Calculated properties

PBE gives RuIr3O8 in #148 (-2.4% biaxial strain in the (0001) plane, other dimensions held) a mean distance to the nearest neighbour of 1.965 Å, a shortest distance from O to its first shell of neighbours of 1.965 Å and a longest distance from O to its first shell of neighbours of 1.996 Å.
rigid-ion Morse (force field) predicts that ilmenite-type MnSnO3 in #148 has a volume of 12.2 Å³/atom. As measured, it has a volume of 12.02 Å³/atom (diffraction).
PBEsol predicts that MnCoPd3Pt3 in #115 has a volume of 14.2 Å³/atom.
r²SCAN predicts that Cd5ZnO6 in #164 (at 10 GPa) has a volume of 11.9 Å³/atom.